Q: What does HSE06 give for RbKAuAs [Ama2]?
A: The theoretical band-gap energy is 1.6 eV.

Task: estimate the HSE06 result for a neutral missing Cl atom (v_Cl) in a sheet of Ag2HfCl6 (36-atom cell).
Answer: ionisation energy 5.6 eV

Task: estimate the HISS result for the (11-20) surface of GaAlBi2 [R3m] (9.0 Å film).
Answer: ionisation energy 4.7 eV

Task: estimate the vdW-DF2 result for RhCu8 [I4/mmm] (remark: doubtful: it includes the strain energy of another functional's geometry).
Answer: heat of formation 0.1 eV per atom

Task: estimate the HSE06 result for a (1 0 0)-oriented surface of CaPtH4 [Immm] (7.7 Å film).
Answer: theoretical E_g (direct) 2.615 eV

Q: What does mBEEF give for Ca4Sn3GeN8 [R-3m]?
A: The theoretical widest DOS gap near the Fermi level E_F is 1.877 eV and the theoretical ε(lowest unoccupied) − ε(highest occupied) is 1.877 eV.

Q: What does r2SCAN+rVV10 give for Mn on the Cd site (Mn_Cd) (next to 3 S and 1 Te) in Cd3S2Te [Cm] (1 in 15)?
A: The total spin moment m_s of the cell is 5 μ_B and the largest single-site spin moment (m_max) is 4.354 μ_B.

Q: What does mBEEF give for Ru on the Fe site (Ru_Fe) in iron trialuminide [P4_2/mnm] (1 in 8)?
A: The energy of substitution is -0.9 eV.

Q: What does HSE06 give for a (110) film of YMnAu4 (about 8 Å thick, with Cu for the outermost Au)?
A: The theoretical band-gap energy is 0.0 eV.

Q: What does r2SCAN give for a (100)-oriented slab of YAl3O6 (about 10 Å thick (on the ordered crystal's own axes))?
A: The conduction band minimum below the vacuum level is 2.1 eV.

Task: estimate the r2SCAN result for a neutral missing Ga atom (v_Ga) (5-fold site) in CaNiGa6 [P4/mmm] (32-atom cell).
Answer: average outward relaxation of the first-neighbor shell around the defect -0.168 Å and maximum atomic displacement in the host lattice 0.231 Å

Q: What does HSE06 give for a neutral missing Sn atom (v_Sn) in SnSb3 [Pmm2] (32-atom cell)?
A: The DOS within ~0.4 eV of E_F is 0.320 states/eV per atom.

Task: estimate the r2SCAN result for the (001) surface of RaCrS2 [P4/nmm] (9.1 Å film).
Answer: DOS within ~0.2 eV of E_F 0.148 states/eV per atom, DOS spin polarization near E_F 100 % and largest single-site spin moment (m_max) 3.489 μ_B

Task: estimate the HSE06 result for a (1 1 0)-oriented surface of PdNiCu [I4mm] (3.7 Å film) (remark: doubtful: the cells may be in different spin or electronic states, so their differences needn't come from the stated change).
Answer: net magnetization 0.4 μB per atom

Q: What does PBEsol+DMFT give for a (100)-oriented slab of TiAu (about 14 Å thick, with Cu for the outermost Au)?
A: The largest persistent d-electron local moment in the paramagnet is 0.812 μ_B, the largest instantaneous d-electron local moment is 1.833 μ_B and the m*/m_band is 1.556.

Task: estimate the PET-OMat-S (machine-learned potential) result for Ca substituting for Mg in Mg2AuAg [P4/mmm] (1 in 16).
Answer: energy of substitution 0.1 eV

Task: estimate the HISS result for S on the Cl site (S_Cl) in a sheet of tungsten(VI) dichloride dioxide (25% S) (remark: doubtful).
Answer: theoretical widest DOS gap near the Fermi level E_F 1.805 eV

Task: estimate the PBEsol result for La2PdCu [Amm2].
Answer: DOS within ~0.2 eV of E_F 1.011 states/eV per atom and Fermi velocity averaged over the Fermi surface 3.108 10⁵ m/s

Task: estimate the PET-MAD-S 1.6 (machine-learned potential) result for a neutral missing As atom (v_As) (site 1 of 4) in In5AlAs4Sb2 [P1] (24-atom cell, from the pure elements).
Answer: ΔE_f 2.4 eV

Task: estimate the HSE06 result for Li5AgV2S6Se2 [Cm] (remark: doubtful: it includes the strain energy of another functional's geometry).
Answer: heat of formation -1.1 eV per atom

Task: estimate the r2SCAN+D3(BJ)-ATM result for the (10-10) surface of ScZrIn [P63/mmc] (8.6 Å film) (remark: doubtful: the cells may differ in a second way, such as a distortion that only some of them made, so their differences needn't come from the stated change).
Answer: DOS within ~0.2 eV of E_F 1.115 states/eV per atom

Q: What does BEEF-vdW give for the (100) surface of EuCuOSe [P4/nmm] (3.9 Å film)?
A: The theoretical band-gap energy is 0.0 eV.

Q: What does HSE06 give for Zn substituting for B (site 4 of 4) in B3Si [C2/m] (1 in 48) (remark: doubtful: the cells may be in different spin or electronic states, so their differences needn't come from the stated change)?
A: The theoretical widest DOS gap near the Fermi level E_F is 0.615 eV and the theoretical ε(lowest unoccupied) − ε(highest occupied) is 0.615 eV.
Measurements on undoped B3Si (Imma) find a band gap of 2.0 eV (diffuse reflectance).

Q: What does LDA give for a (0 1 0)-oriented surface of In2Al2PSb3 [Cm] (4.4 Å film)?
A: The ionisation energy is 5.3 eV.

Task: estimate the PBEsol result for a (11-20)-oriented surface of AgRu [R-3m] (6.8 Å film).
Answer: DOS within ~0.2 eV of E_F 1.212 states/eV per atom

Q: What does SevenNet-l3i5 (machine-learned potential) give for Mn2CoAl [P4mm]?
A: The elastic modulus C44 is 131.0 GPa, the isotropic Poisson ratio (VRH) is 0.310, the polycrystalline longitudinal sound velocity is 6.449 km s⁻¹, the isotropic aggregate V_S is 3.385 km s⁻¹ and the θ_D^el is 499.4 K.

Q: What does r2SCAN give for the (100) surface of perovskite YGaO3 [Pnma] (5.5 Å film)?
A: The conduction band minimum below the vacuum level is 2.7 eV.

Task: estimate the PBEsol result for Sr3BeN2O [P4/mmm].
Answer: θ_D^el 371.0 K

Task: estimate the BEEF-vdW result for the (110) surface of SrPtO3 [Cmcm] (9.2 Å film).
Answer: ionisation energy 4.7 eV

Q: What does r2SCAN-L give for Hg3ZnS2Se2 [Pmm2]?
A: The theoretical ε(lowest unoccupied) − ε(highest occupied) is 0.000 eV.

Task: estimate the HSE06 result for a (110)-oriented slab of PdSn (about 10 Å thick, with Ge for the outermost Sn).
Answer: DOS within ~0.2 eV of E_F 0.287 states/eV per atom

Task: estimate the PBEsol result for a (1 0 0)-oriented surface of Co2Ge3O8 [C2/m] (4.8 Å film).
Answer: largest single-site spin moment (m_max) 2.333 μ_B